Calculated properties

Q: What does PET-OMat-S+D3(BJ) (machine-learned potential) give for tungstenite (tungsten disulphide) (space group P6_3/mmc)?
A: The mean phonon thermal conductivity κ_ph at a temperature of 300 K is 127.4 W/(m K), the phonon thermal conductivity κ_ph in the plane normal to c at 300 K is 189.6 W/(m K), the lattice contribution to the c-axis thermal conductivity at 300 K is 3.054 W/(m K) and the κ_l,avg (300 K, no isotope scattering) is 177.7 W/(m K).
Experimentally, it has a thermal conductivity of 53 W/(m K) (bilayer), a thermal conductivity of 124 W/(m K) (in the basal plane, 295 K) and a thermal conductivity of 1.7 W/(m K) (along c, 295 K).

Q: What does r2SCAN give for ordered Sr0.5Ca0.5O (space group P4/nmm) (2 + 2 superlattice)?
A: The mean phonon thermal conductivity κ_ph at a temperature of 300 K is 7.957 W/(m K), the phonon thermal conductivity κ_ph in the plane normal to c at 300 K is 8.531 W/(m K), the lattice contribution to the c-axis thermal conductivity at 300 K is 6.811 W/(m K) and the κ_l,avg (300 K, no isotope scattering) is 7.994 W/(m K).

Task: estimate the PBEsol result for MgTe (space group F-43m).
Answer: mean phonon thermal conductivity κ_ph at a temperature of 300 K 10.87 W/(m K) and κ_l,avg (300 K, no isotope scattering) 11.21 W/(m K)

Task: estimate the PET-MAD-S 1.6 (machine-learned potential) result for ordered In0.5Al0.5N (space group P-4m2) (at 1.5 GPa) (remark: doubtful).
Answer: mean phonon thermal conductivity κ_ph at a temperature of 300 K 117.4 W/(m K), phonon thermal conductivity κ_ph in the plane normal to c at 300 K 133.0 W/(m K), lattice contribution to the c-axis thermal conductivity at 300 K 86.13 W/(m K) and κ_l,avg (300 K, no isotope scattering) 118.9 W/(m K)

Q: What does r2SCAN give for ZnAlNO (space group Pmc21)?
A: The mean phonon thermal conductivity κ_ph at a temperature of 300 K is 25.99 W/(m K) and the κ_l,avg (300 K, no isotope scattering) is 27.08 W/(m K).

Task: estimate the PET-MAD-S 1.6+D3(BJ) (machine-learned potential) result for O3-NaCoO2 (space group R-3m) (+1% biaxial strain in the (0001) plane).
Answer: mean phonon thermal conductivity κ_ph at a temperature of 300 K 40.71 W/(m K), phonon thermal conductivity κ_ph in the plane normal to c at 300 K 53.74 W/(m K), lattice contribution to the c-axis thermal conductivity at 300 K 14.64 W/(m K) and κ_l,avg (300 K, no isotope scattering) 40.73 W/(m K)
In the lab, unstrained NaCoO2 (R-3m) shows a thermal conductivity of 37 W/(m K) (in the basal plane, 300 K).

Q: What does PBEsol give for Si (silicon) (space group Ia-3) (at 3 GPa) (remark: doubtful: two programs disagree under PBEsol; metallic, and in good metals electrons carry most of the heat; the lattice part leaves out scattering by electrons, so may be too high)?
A: The mean phonon thermal conductivity κ_ph at a temperature of 300 K is 11.63 W/(m K) and the κ_l,avg (300 K, no isotope scattering) is 11.76 W/(m K).
Measurements on Si (Ia-3) at ambient pressure find a thermal conductivity of 20 W/(m K) (polycrystal, 300 K, measured total).

Task: estimate the PET-MAD-S 1.6 (machine-learned potential) result for MgCN2 (magnesium cyanamide) (space group R-3m) (+2% uniaxial strain along [0001]).
Answer: mean phonon thermal conductivity κ_ph at a temperature of 300 K 24.12 W/(m K), phonon thermal conductivity κ_ph in the plane normal to c at 300 K 22.00 W/(m K), lattice contribution to the c-axis thermal conductivity at 300 K 28.34 W/(m K) and κ_l,avg (300 K, no isotope scattering) 25.06 W/(m K)

Task: estimate the PET-OMAD-S (machine-learned potential) result for ordered GaP0.5As0.5 (space group P3m1).
Answer: mean phonon thermal conductivity κ_ph at a temperature of 300 K 31.37 W/(m K), phonon thermal conductivity κ_ph in the plane normal to c at 300 K 33.41 W/(m K), lattice contribution to the c-axis thermal conductivity at 300 K 27.28 W/(m K) and κ_l,avg (300 K, no isotope scattering) 32.06 W/(m K)
Experimentally, GaP0.5As0.5 (alloy, F-43m) has a thermal conductivity of 0.14 W/(cm K) (polycrystal, 273 K, Te-, Se- or Si-doped, n = 2-4e18 cm-3).

Q: What does PET-OMat-S+D3(BJ) (machine-learned potential) give for MgZnO2 (space group R3m) (-3% uniaxial strain along [11-20])?
A: The mean phonon thermal conductivity κ_ph at a temperature of 300 K is 42.51 W/(m K), the phonon thermal conductivity κ_ph in the plane normal to c at 300 K is 48.49 W/(m K), the lattice contribution to the c-axis thermal conductivity at 300 K is 30.54 W/(m K) and the κ_l,avg (300 K, no isotope scattering) is 46.45 W/(m K).

Q: What does r²SCAN+D3(BJ) give for ZrSnS4 (space group P-3m1) (2 + 2 superlattice)?
A: The mean phonon thermal conductivity κ_ph at a temperature of 300 K is 9.675 W/(m K), the phonon thermal conductivity κ_ph in the plane normal to c at 300 K is 13.85 W/(m K), the lattice contribution to the c-axis thermal conductivity at 300 K is 1.321 W/(m K) and the κ_l,avg (300 K, no isotope scattering) is 9.886 W/(m K).

Task: estimate the PET-OMat-S (machine-learned potential) result for Al2GaSb3 (space group Pmn2_1).
Answer: mean phonon thermal conductivity κ_ph at a temperature of 300 K 24.74 W/(m K) and κ_l,avg (300 K, no isotope scattering) 25.08 W/(m K)

Q: What does PET-OMAD-S (machine-learned potential) give for ordered Ga0.5Al0.5As (space group P2/m)?
A: The mean phonon thermal conductivity κ_ph at a temperature of 300 K is 16.81 W/(m K) and the κ_l,avg (300 K, no isotope scattering) is 16.97 W/(m K).
Measurements on Ga0.5Al0.5As (alloy, F-43m) find a thermal conductivity of 11 W/(m K) (alloy).

Task: estimate the PET-OMat-S (machine-learned potential) result for wurtzite aluminium phosphide (space group P6_3mc).
Answer: mean phonon thermal conductivity κ_ph at a temperature of 300 K 80.27 W/(m K), phonon thermal conductivity κ_ph in the plane normal to c at 300 K 82.05 W/(m K), lattice contribution to the c-axis thermal conductivity at 300 K 76.72 W/(m K) and κ_l,avg (300 K, no isotope scattering) 80.27 W/(m K)
When AlP (F-43m) is measured, the thermal conductivity is 0.9 W/(cm K) (300 K). When AlP (cubic, F-43m) is measured, the thermal conductivity is 92 W/(m K). When AlP (sphalerite, F-43m) is measured, the thermal conductivity is 92 W/(m K) (300 K).

Task: estimate the PET-MAD-S 1.6 (machine-learned potential) result for low quartz (silicon dioxide).
Answer: mean phonon thermal conductivity κ_ph at a temperature of 300 K 6.502 W/(m K), phonon thermal conductivity κ_ph in the plane normal to c at 300 K 4.895 W/(m K), lattice contribution to the c-axis thermal conductivity at 300 K 9.716 W/(m K) and κ_l,avg (300 K, no isotope scattering) 6.517 W/(m K)
In experiments on SiO2 (P3221), the thermal conductivity is 7.5 W/(m K) (quartz, 298 K), the thermal conductivity is 6 W/(m K) (low quartz, single crystal, in the basal plane, 298 K) and the thermal conductivity is 12 W/(m K) (α-quartz, along c, 273 K).

Task: estimate the PET-OMat-S (machine-learned potential) result for ordered Mg0.5Cd0.25Zn0.25O (space group P-4m2) (at 2 GPa).
Answer: mean phonon thermal conductivity κ_ph at a temperature of 300 K 20.55 W/(m K), phonon thermal conductivity κ_ph in the plane normal to c at 300 K 25.39 W/(m K), lattice contribution to the c-axis thermal conductivity at 300 K 10.88 W/(m K) and κ_l,avg (300 K, no isotope scattering) 21.89 W/(m K)

Task: estimate the r2SCAN result for GaAl2As2Sb (space group I-4m2).
Answer: mean phonon thermal conductivity κ_ph at a temperature of 300 K 35.86 W/(m K), phonon thermal conductivity κ_ph in the plane normal to c at 300 K 38.72 W/(m K) and κ_l,avg (300 K, no isotope scattering) 36.60 W/(m K)

Task: estimate the PET-OMat-S (machine-learned potential) result for MgO (space group Fm-3m).
Answer: mean phonon thermal conductivity κ_ph at a temperature of 300 K 43.06 W/(m K) and κ_l,avg (300 K, no isotope scattering) 47.87 W/(m K)
Measurements on it find a thermal conductivity of 42 W/(m K) (ceramic, 293 K, commercial material).

Task: estimate the PET-MAD-S 1.6 (machine-learned potential) result for ZnCdMgO3 (space group P3m1) (at 5 GPa).
Answer: mean phonon thermal conductivity κ_ph at a temperature of 300 K 15.91 W/(m K), phonon thermal conductivity κ_ph in the plane normal to c at 300 K 20.52 W/(m K), lattice contribution to the c-axis thermal conductivity at 300 K 6.708 W/(m K) and κ_l,avg (300 K, no isotope scattering) 16.87 W/(m K)

Q: What does PET-MAD-S 1.6 (machine-learned potential) give for CuCdAlTe3 (space group Cm)?
A: The mean phonon thermal conductivity κ_ph at a temperature of 300 K is 5.697 W/(m K) and the κ_l,avg (300 K, no isotope scattering) is 5.791 W/(m K).

Task: estimate the PET-OMat-S (machine-learned potential) result for Be2SSe (space group I-42d) (at 5 GPa).
Answer: mean phonon thermal conductivity κ_ph at a temperature of 300 K 68.70 W/(m K), phonon thermal conductivity κ_ph in the plane normal to c at 300 K 68.51 W/(m K), lattice contribution to the c-axis thermal conductivity at 300 K 69.08 W/(m K) and κ_l,avg (300 K, no isotope scattering) 91.90 W/(m K)

Q: What does PET-MAD-S 1.6 (machine-learned potential) give for Cd3ZnS4 (space group P-43m)?
A: The mean phonon thermal conductivity κ_ph at a temperature of 300 K is 10.26 W/(m K) and the κ_l,avg (300 K, no isotope scattering) is 10.80 W/(m K).

Task: estimate the PET-OMat-S (machine-learned potential) result for Ba2STe (space group R3m).
Answer: mean phonon thermal conductivity κ_ph at a temperature of 300 K 1.837 W/(m K), phonon thermal conductivity κ_ph in the plane normal to c at 300 K 1.761 W/(m K), lattice contribution to the c-axis thermal conductivity at 300 K 1.990 W/(m K) and κ_l,avg (300 K, no isotope scattering) 1.849 W/(m K)

Q: What does PET-MAD-S 1.6 (machine-learned potential) give for beta-silicon nitride (at 3 GPa)?
A: The mean phonon thermal conductivity κ_ph at a temperature of 300 K is 161.3 W/(m K), the phonon thermal conductivity κ_ph in the plane normal to c at 300 K is 105.2 W/(m K), the lattice contribution to the c-axis thermal conductivity at 300 K is 273.6 W/(m K) and the κ_l,avg (300 K, no isotope scattering) is 169.0 W/(m K).
Experiment gives Si3N4 (P63/m) at ambient pressure a thermal conductivity of 29 W/(m K) (ceramic, hot-pressed sintered body), a thermal conductivity of 69 W/(m K) (in the basal plane, 300 K) and a thermal conductivity of 180 W/(m K) (along c, 300 K).

Q: What does r2SCAN give for ordered Mg0.8Zn0.2O (space group I4/mmm) (at 12 GPa)?
A: The mean phonon thermal conductivity κ_ph at a temperature of 300 K is 36.78 W/(m K), the phonon thermal conductivity κ_ph in the plane normal to c at 300 K is 41.63 W/(m K) and the κ_l,avg (300 K, no isotope scattering) is 39.71 W/(m K).

Q: What does PET-MAD-S 1.6+D3(BJ) (machine-learned potential) give for TeBiI (space group P3m1)?
A: The mean phonon thermal conductivity κ_ph at a temperature of 300 K is 2.241 W/(m K), the phonon thermal conductivity κ_ph in the plane normal to c at 300 K is 3.011 W/(m K), the lattice contribution to the c-axis thermal conductivity at 300 K is 0.699 W/(m K) and the κ_l,avg (300 K, no isotope scattering) is 2.258 W/(m K).
In experiments on TeBiI (P3m1), the thermal conductivity is 1 W/(m K) (polycrystal, 300 K, less the electrons' part, laser flash with Dulong-Petit heat capacity) and the thermal conductivity is 0.86 W/(m K) (in the basal plane, 295 K, less the electrons' part).

Q: What does PET-OMat-S+D3(BJ) (machine-learned potential) give for zincblende beryllia?
A: The mean phonon thermal conductivity κ_ph at a temperature of 300 K is 342.4 W/(m K) and the κ_l,avg (300 K, no isotope scattering) is 350.1 W/(m K).
Measurements on BeO (alpha, P63mc) find a thermal conductivity of 2.72 W/(cm K), or 272 W/(m K) (300 K).

Q: What does r2SCAN give for Zn2Y2AsSbO2 (space group P4mm) (remark: doubtful)?
A: The mean phonon thermal conductivity κ_ph at a temperature of 300 K is 3.551 W/(m K), the lattice contribution to the c-axis thermal conductivity at 300 K is 2.074 W/(m K) and the κ_l,avg (300 K, no isotope scattering) is 3.564 W/(m K).

Q: What does PET-MAD-S 1.6 (machine-learned potential) give for Ge2HfN4 (space group R3m)?
A: The mean phonon thermal conductivity κ_ph at a temperature of 300 K is 6.986 W/(m K), the phonon thermal conductivity κ_ph in the plane normal to c at 300 K is 6.175 W/(m K), the lattice contribution to the c-axis thermal conductivity at 300 K is 8.607 W/(m K) and the κ_l,avg (300 K, no isotope scattering) is 7.050 W/(m K).

Q: What does r2SCAN give for PbNaSeI (space group R3m)?
A: The mean phonon thermal conductivity κ_ph at a temperature of 300 K is 0.980 W/(m K), the phonon thermal conductivity κ_ph in the plane normal to c at 300 K is 1.138 W/(m K), the lattice contribution to the c-axis thermal conductivity at 300 K is 0.663 W/(m K) and the κ_l,avg (300 K, no isotope scattering) is 0.981 W/(m K).

Task: estimate the PET-OMat-S (machine-learned potential) result for ordered In0.4Al0.6N (space group R-3m).
Answer: mean phonon thermal conductivity κ_ph at a temperature of 300 K 7.792 W/(m K), phonon thermal conductivity κ_ph in the plane normal to c at 300 K 8.726 W/(m K), lattice contribution to the c-axis thermal conductivity at 300 K 5.923 W/(m K) and κ_l,avg (300 K, no isotope scattering) 7.798 W/(m K)

Task: estimate the PET-MAD-S 1.6 (machine-learned potential) result for InAlPSb (space group R3m).
Answer: mean phonon thermal conductivity κ_ph at a temperature of 300 K 13.41 W/(m K), phonon thermal conductivity κ_ph in the plane normal to c at 300 K 14.68 W/(m K), lattice contribution to the c-axis thermal conductivity at 300 K 10.87 W/(m K) and κ_l,avg (300 K, no isotope scattering) 13.46 W/(m K)